Computed values

r²SCAN run on barium copper phosphide BaCu6P2 [P4/mmm] finished: cell volume per atom = 16 Å³/atom
r2SCAN+rVV10 run on Hf3PSe3 [I4_132] finished: cell volume per atom = 21 Å³/atom
r²SCAN run on nickel palladium silicide NiPd3Si4 [P2_1/m] finished: cell volume per atom = 14 Å³/atom
r2SCAN+rVV10 run on yttrium gold antimonide Y3Au3Sb4 [I-43d] finished: cell volume per atom = 24 Å³/atom; vs experiment: volume 23.66 Å³/atom (diffraction)